When Sn₃Ge₃SeSTe₄ in Cm, No. 8 is calculated with GGA-PBEsol, the ΔEf is -0.2 eV per atom. When Mg₇In in Fm3̄m, No. 225 is calculated with SOGGA, the ΔEf is 0.0 eV per atom. We ran SevenNet-l3i5 (machine-learned potential) on K₃H₂F in Immm, No. 71 and found that its ΔEf is -1.1 eV per atom. When PbSi₅C₆ in P31m, No. 157 is calculated with MS2 (remark: doubtful: it includes the strain energy of another functional's geometry), the ΔEf is 0.1 eV per atom. When CaAl₂Se₃S in Ccc2, No. 37 is calculated with TPSS (remark: doubtful: it includes the strain energy of another functional's geometry), the ΔEf is -1.3 eV per atom. We ran r²SCAN on Li₂BaAsP in I4mm, No. 107 and found that its ΔEf is -1.0 eV per atom. We ran MACE-MPA-0 (machine-learned potential) on Ga₂Al₃P₃As₂ in R3m, No. 160 and found that its ΔEf is -0.5 eV per atom. We ran DFT-LDA on RbKCd2Cl4Br2 in I4/mmm and found that its ΔEf is -1.6 eV per atom. We ran r²SCAN+SOC on Be₃HgS₃Se in R3m, No. 160 (remark: doubtful: it includes the strain energy of another functional's geometry) and found that its ΔEf is -0.8 eV per atom. We ran r²SCAN on RbKZrF₆ in P312, No. 149 and found that its ΔEf is -3.6 eV per atom. We ran r²SCAN+rVV10 on Sc3RuLiAg in I4/mmm and found that its ΔEf is -0.3 eV per atom. We ran PBEsol+D3 on KLi2Sb in R-3m (remark: doubtful: it includes the strain energy of another functional's geometry) and found that its ΔEf is -0.6 eV per atom. We ran OFR2 on LaRh₂GaGe in I4mm, No. 107 and found that its ΔEf is -0.9 eV per atom. We ran HSE on LaInS₂ in R3̄m, No. 166 and found that its ΔEf is -1.6 eV per atom. We ran HSE06+D3(BJ) on SiP in R3̄m, No. 166 and found that its ΔEf is -0.2 eV per atom. Measurements on SiP (Cmc21) find a formation enthalpy of -61.9 kJ/mol (298 K). We ran HSE on Mg₄TiAg in P4/mmm, No. 123 (remark: doubtful: it includes the strain energy of another functional's geometry) and found that its ΔEf is 0.0 eV per atom. We ran optB88-vdW on PbGa₂S₂Se₂ in Cccm, No. 66 and found that its ΔEf is -0.7 eV per atom. When ScGeSbTe₄ in R3m, No. 160 is calculated with optB86b-vdW (remark: doubtful: it includes the strain energy of another functional's geometry), the ΔEf is -0.5 eV per atom. We ran GGA-PBEsol on Mo₃W₂Ru in P4/mmm, No. 123 and found that its ΔEf is 0.1 eV per atom. We ran PET-OMAD-S (machine-learned potential) on AgBS2 in I-42d and found that its ΔEf is -0.3 eV per atom. We ran MS1 on Lu6TeS12 in R-3 (remark: doubtful: it includes the strain energy of another functional's geometry) and found that its ΔEf is -1.6 eV per atom. We ran WC on HfNiCuIn in F-43m and found that its ΔEf is -0.4 eV per atom. When Pd3SnSe5 in R3 is calculated with r²SCAN, the ΔEf is -0.3 eV per atom. We ran SevenNet-0 (machine-learned potential) on Ge₇C in Cm, No. 8 (remark: doubtful: it relaxed to a cell whose proportions differ from the given one's by over 8%) and found that its ΔEf is 0.3 eV per atom. We ran DFT-LDA on TiVMoSnS₈ in P2/m, No. 10 (remark: doubtful: it includes the strain energy of another functional's geometry) and found that its ΔEf is -0.8 eV per atom. We ran GGA-PBEsol on Hg₂SnGeAs₂P₂ in C2, No. 5 and found that its ΔEf is 0.0 eV per atom. We ran OFR2 on YAgSn in F4̄3m, No. 216 and found that its ΔEf is -0.6 eV per atom. We ran revTPSS on Cu₃Pt in Pmm2, No. 25 (remark: doubtful: it includes the strain energy of another functional's geometry) and found that its ΔEf is -0.1 eV per atom. As measured, Cu3Pt (Pm-3m) has a formation enthalpy of -43.2 kJ/mol. When Hg3ZnSeTe3 in Pmm2 is calculated with HSE, the ΔEf is -0.4 eV per atom. We ran r²SCAN+rVV10 on Hf2Ti2Al3 in P6/mmm and found that its ΔEf is -0.5 eV per atom. We ran PET-MAD-S 1.6 (machine-learned potential) on Cd₄Zn₂Se₂TeS₃ in P1, No. 1 and found that its ΔEf is -0.8 eV per atom. We ran r²SCAN+D3(BJ) on Ba₂In₂O₅ in C2/m, No. 12 and found that its ΔEf is -2.3 eV per atom.